{"formula": "Fe2ZnAl3", "sg": "C2", "xc": "r2SCAN", "cell volume per atom [Å3/atom]": 13.3}
{"formula": "GeNbTe", "sg": "#129", "xc": "r2SCAN+rVV10", "cell volume per atom [Å3/atom]": 21.9}
{"formula": "ScP", "sg": "#216", "xc": "HSEsol", "cell volume per atom [Å3/atom]": 25.4, "experiment": "ScP (Fm-3m): volume = 18.74 Å³/atom (diffraction)"}
{"formula": "Sr₂AgInP₂H₂", "sg": "#53", "xc": "r2SCAN", "cell volume per atom [Å3/atom]": 19.6}
{"formula": "Ag3Au2", "sg": "I4/mmm", "xc": "r2SCAN+rVV10", "cell volume per atom [Å3/atom]": 17.0}
{"formula": "PtHf₅Sn₆S₂₄", "sg": "#162", "xc": "rev-vdW-DF2", "cell volume per atom [Å3/atom]": 22.6}
{"formula": "Ni₂Te₃O₈", "sg": "#1", "xc": "r2SCAN+U", "cell volume per atom [Å3/atom]": 14.6}
{"formula": "Li17Mg5Pd7Ge7Te4", "sg": "R3m", "xc": "r2SCAN+rVV10", "cell volume per atom [Å3/atom]": 16.7}
{"formula": "CaMg4SnBi2", "sg": "Amm2", "xc": "HSE06", "cell volume per atom [Å3/atom]": 29.0}
{"formula": "LuCu₆Ta₇O₂₂", "sg": "#5", "xc": "r2SCAN+U", "cell volume per atom [Å3/atom]": 11.9}
{"formula": "ordered ZnGa₀.₂₅Al₀.₇₅", "sg": "#166", "xc": "r2SCAN", "cell volume per atom [Å3/atom]": 15.3}
{"formula": "ordered Ga₀.₇₅Al₀.₂₅N", "sg": "#121", "xc": "HSE06", "cell volume per atom [Å3/atom]": 11.1}
{"formula": "ordered CuGa₀.₅Al₀.₅O₂", "sg": "#164", "xc": "r2SCAN", "cell volume per atom [Å3/atom]": 10.4}
{"formula": "ScPd₂Ge", "sg": "#225", "xc": "PBEsol", "cell volume per atom [Å3/atom]": 15.7}
{"formula": "BaLaTi2O5N", "sg": "Pmc21", "xc": "r2SCAN", "cell volume per atom [Å3/atom]": 12.5}
{"formula": "Ag2SnTeS2", "sg": "Imm2", "xc": "r2SCAN+rVV10", "cell volume per atom [Å3/atom]": 26.7}
{"formula": "Cs₂(NO₃)(N₃)", "sg": "#4", "xc": "r2SCAN+rVV10", "cell volume per atom [Å3/atom]": 18.6}
{"formula": "Sr8Bi4OF2", "sg": "I4/mmm", "xc": "r2SCAN+rVV10", "cell volume per atom [Å3/atom]": 29.6}
{"formula": "Hf2(CN2)F6", "sg": "P42/mcm", "xc": "r2SCANh", "cell volume per atom [Å3/atom]": 15.6}
{"formula": "Ca₃MgAl₆O₁₂", "sg": "#160", "xc": "r2SCAN", "cell volume per atom [Å3/atom]": 15.8}
{"formula": "Mg₄VO₅", "sg": "#12", "xc": "r2SCAN+U", "cell volume per atom [Å3/atom]": 9.5}
{"formula": "Li₃Cu₃Ag", "sg": "#187", "xc": "r2SCAN", "cell volume per atom [Å3/atom]": 13.8}
{"formula": "Nb₂H₃", "sg": "#43", "xc": "r2SCAN", "cell volume per atom [Å3/atom]": 8.8}
{"formula": "PF₃", "sg": "#62", "xc": "HSE06+D3", "cell volume per atom [Å3/atom]": 18.7}